DFT results

| crystal | symmetry | system | observed | functional | remark | result |
|---|---|---|---|---|---|---|
| intermetallic MgLaNi2Al2 | #164 | cell parameters taken from MgLaNi2Ga2 | - | DFT (PBEsol) | - | density of states within about 0.2 eV of the Fermi energy 0.671 states/eV per atom |
| BaAu2Si (barium gold silicide) | #194 | cell parameters taken from BaNi2Si | - | MACE-MPA-0 (machine-learned potential) | - | Hill-averaged shear modulus GH 41.76 GPa; polycrystalline Young's modulus (Hill) 115.7 GPa; C11 237.0 GPa; C12 154.2 GPa; C13 149.1 GPa; C33 171.2 GPa |
| intermetallic RuNi5Cu2 | #187 | 10 GPa | - | r2SCAN meta-GGA | - | density of states within about 0.2 eV of the Fermi energy 1.218 states/eV per atom; spin polarization around the Fermi energy -65.44 %; highest spin magnetic moment among all atomic sites 0.769 μB |
| intermetallic Mg2LaSmCu4 | #187 | under uniaxial strain of +1% in the [0001] direction, other dimensions fixed | - | HSE06 hybrid DFT | - | density of states within about 0.2 eV of the Fermi energy 0.518 states/eV per atom; spin polarization around the Fermi energy 18.28 %; highest spin magnetic moment among all atomic sites 5.717 μB |
| Hf3AuN (hafnium gold nitride) | #221 | - | - | rVV10 | - | B0 170 GPa |
| LuTi3C3 (lutetium titanium carbide) | #9 | - | - | r2SCAN meta-GGA | - | density of states within about 0.4 eV of the Fermi energy 0.557 states/eV per atom |
| ordered NbGa0.75Al0.25 | #25 | - | - | PET-OMat-S (machine-learned potential) | - | lowest Γ-point phonon frequency excluding acoustic modes (imaginary reported as negative) 59.01 1/cm |
| ordered Si1.5Ge0.5C | #36 | under uniaxial strain of +0.5% in the [100] direction | - | SCAN+rVV10 | - | calculated minimum direct band gap 1.753 eV |
| intermetallic Y2Zn17 | #166 | biaxially strained by +1.2% in the (0001) plane | - | MACE-MPA-0 (machine-learned potential) | - | elastic strain energy 2.273 meV/atom; average of the two in-plane principal stresses (tension taken as positive) 1.844 GPa |
| ZnSnCl6 (zinc tin chloride) | #149 | - | - | DFT (PBEsol) | - | C13 26.44 GPa; C33 74.96 GPa; C44 17.33 GPa; polycrystalline Poisson's ratio ν (Hill average) 0.304; longitudinal wave speed cL in a polycrystal 4.158 km s⁻¹; polycrystalline shear wave velocity 2.208 km s⁻¹ |
| C3H5NTe2 | #2 | - | - | r2SCAN+rVV10 | doubtful: it includes the strain energy of another functional's geometry | formation enthalpy 0.09 eV/atom |
| Pt2CoPdNi4Si4 | #42 | - | - | r2SCAN+SOC | - | density of states within about 0.4 eV of the Fermi energy 0.383 states/eV per atom |
| intermetallic MgNbCu4 | #216 | - | - | MS0 | - | mean atomic volume 13.4 Å³/atom |
| BiTe (bismuth telluride) | #123 | - | BiTe (P-3m1): formation enthalpy = -34 kJ/mol (298 K, EMF of concentration cells) | r2SCAN meta-GGA | - | formation enthalpy -0.05 eV/atom |
| Sr2Cu2ZnO2S2 | #139 | - | - | DFT (PBEsol) | - | calculated minimum direct band gap 1.157 eV |
| Y3MoSe6 (yttrium molybdenum selenide) | #148 | - | - | r2SCAN meta-GGA | doubtful: it includes the strain energy of another functional's geometry | formation enthalpy -1.55 eV/atom |